DFT results

crystal; space group; system; functional; remark; result; expt.
ZnSiO₃ ilmenite; -; [0001] axis strained uniaxially by +1.2%; DFT (PBEsol); -; electron effective mass m* 0.34 m₀; -
AgCu₂AsSe₄; P-42m, #111; -; DFT (r2SCAN); doubtful: it relaxed to a cell whose proportions differ from the given one's by over 8%; average volume per atom 22 Å³ per atom; -
AgC2N3; Cmcm; -; rVV10; -; average volume per atom 14 Å³ per atom; AgC2N3 (Pnma): volume 14.53 Å³/atom (diffraction)
MgCd4Zn3S8; P3m1; -; DFT (PBEsol); -; formation energy from the elements -0.8 eV atom⁻¹; -
Mo₄AuGeC₂; P-6m2, #187; uniaxial ε_[11-20] = -2.4%, ε⊥ = 0; HISS; -; calculated electronic band gap 0.0 eV; -
RhCo₃Ni₂Ga₆; I4/mmm, #139; using the RhCo₃Ni₂Al₆ cell parameters; DFT (LDA); -; density of electronic states g(E) within roughly 0.4 eV on either side of the Fermi level 0.613 states/eV per atom; -
Ru₂Co₃Si₁₀; R-3m, #166; under 5 GPa; LAK; -; density of electronic states g(E) within roughly 0.4 eV on either side of the Fermi level 0.308 states/eV per atom; -
Mn₄N; Pm-3m, #221; -; DFT (r2SCAN); doubtful; average volume per atom 13 Å³ per atom; volume 11.57 Å³/atom (diffraction)
BaSc4O7; Pmmn; -; DFT (PBEsol); -; calculated minimum direct energy gap 4.244 eV; -
NbWSe5; P21/m; -; r2SCAN+rVV10; -; average volume per atom 22 Å³ per atom; -
BaSi2; P4332; -1.2% biaxial strain in the (001) plane; DFT (r2SCAN); -; "strain-induced change in total energy 2.478 meV per atom; mean in-plane stress σ∥ (positive = tensile) -1.263 GPa"; -
WSCl₄; P-1, #2; -; r2SCAN+rVV10; -; "threshold energy for strong absorption (10 per micrometer) 2.298 eV; 589 nm reflectivity 25.06 %; refractive index at 589 nm 2.993; k (589 nm) 0.181; refractive index at 193 nm 1.881; k (193 nm) 1.068"; -